We ran r2SCAN+D3(BJ) on K3TaSe2Po2 (space group Fmm2) and found that its calculated largest spacing between adjacent energy levels near the Fermi level is 1.607 eV and its calculated electronic gap between occupied and empty levels is 1.607 eV. When undoped Cu2ZnSnSe4 (tetragonal, I-4) is measured, the band gap is 1.0 eV. When Mn substituting for Sn in kesterite Cu2ZnSnSe4 (space group I-4) (1 in 4) is calculated with HSE06 hybrid DFT (remark: doubtful: the moment doesn't fit the electron count, so bands are partly filled on this k-mesh), the calculated largest spacing between adjacent energy levels near the Fermi level is 0.429 eV, the calculated electronic gap between occupied and empty levels is 0.000 eV, the M_tot per cell is 3.75 μ_B and the largest local spin magnetic moment μ_spin is 4.319 μ_B. We ran r2SCAN+D3(BJ) on a neutral vacancy on the In sublattice (V_In) (site 3 of 3) in monoclinic In₃Ga₄P₆As (space group #8) (28-atom cell) (remark: doubtful: the moment doesn't fit the electron count, so bands are partly filled on this k-mesh) and found that its calculated largest spacing between adjacent energy levels near the Fermi level is 0.902 eV and its calculated electronic gap between occupied and empty levels is 0.000 eV. Experiment gives undoped SrTiO3 (Pm-3m) a band gap of 3.2 eV (powder, photoelectrochemical photocurrent spectrum). When Re on the Sr site (Re_Sr) in cubic strontium titanium oxide (space group #221) (1 in 8) is calculated with HSE06 hybrid DFT (remark: doubtful: the cell's symmetry or starting geometry may have kept it from a lower structure), the calculated largest spacing between adjacent energy levels near the Fermi level is 2.313 eV, the calculated electronic gap between occupied and empty levels is 2.313 eV, the M_tot per cell is 5 μ_B and the largest local spin magnetic moment μ_spin is 4.135 μ_B.